Calculated properties

Calculations on In3Ga3P5As (P3m1) with GGA-PBE yield a volume of 24.1 Å^3/atom.
With r²SCAN, we obtain for VNbO4 (Pmma, #51) a heat of formation of -2.62 eV/atom.
With GGA-PBEsol, we obtain for Ba2NbTiO6 (P4/mmm) a near-Fermi-level density of states (DOS, window half-width ≈ 0.2 eV) of 0.216 states/eV per atom.
Measurements on unstrained K2CO3 (P21/c) find a volume of 15.66 Å³/atom (diffraction). With GGA-PBE, we obtain for β-K2CO3 (C2/c, #15) (+1.5% uniaxial strain along [010]) a volume of 16.6 Å^3/atom.
Calculations on MnFe2Ni9 (P4/mmm, #123) (+0.5% biaxial strain in the (001) plane) with WC yield a near-Fermi-level density of states (DOS, window half-width ≈ 0.4 eV) of 0.788 states/eV per atom, a spin polarization P close to the Fermi level of -35.73 % and a highest spin magnetic moment among all atomic sites of 3.296 μ_B.
As measured, BN (phase not stated) has a band gap of 6.0 eV (indirect). With GGA-PBE, we obtain for wurtzite BN a calculated band gap of 5.31 eV.
With PW91, we obtain for MgCu (P4mm, #99) (remark: doubtful) a near-Fermi-level density of states (DOS, window half-width ≈ 0.2 eV) of 0.329 states/eV per atom.
Calculations on PbCdSe2 (R-3m) with GGA-PBE yield a frequency of the lowest Γ-point optical mode (negative values denote imaginary frequencies) of 49.39 cm-1.
Calculations on SnWO5 (Cm, #8) (+0.75% biaxial strain in the (001) plane) with GGA-PBEsol yield a CBM effective mass of 1.63 m0.
Calculations on perovskite KCoF3 (on the lattice of KCrF3) with GGA-PBEsol yield a mean nearest-neighbour distance of 2.232 Å and a Co-site bond length averaged over the 6 nearest neighbours of 2.062 Å.
With r²SCAN, we obtain for Ti3AlC (Pm-3m, #221) (remark: doubtful: it includes the strain energy of another functional's geometry) a heat of formation of -0.69 eV/atom.
With r²SCAN, we obtain for TiVO4 (I-4m2, #119) (started as I-4m2) a near-Fermi-level density of states (DOS, window half-width ≈ 0.2 eV) of 0.546 states/eV per atom, a spin polarization P close to the Fermi level of 99.99 % and a highest spin magnetic moment among all atomic sites of 0.857 μ_B.
Calculations on Ge15Si (P3m1) (+1.2% biaxial strain in the (0001) plane) with GGA-PBE (remark: doubtful) yield an E(ε) − E(0) of 3.009 meV atom⁻¹.
With DFT-LDA, we obtain for CdZn4S5 (I-4m2, #119) a volume of 19.7 Å^3/atom.
Calculations on Mn2OSe (P-4m2, #115) (+2% biaxial strain in the (001) plane, other dimensions held) with rVV10+U yield a highest spin magnetic moment among all atomic sites of 4.358 μ_B.
With GGA-PBEsol, we obtain for CuCo2O2S2 (Imma, #74) a heat of formation of -0.66 eV/atom.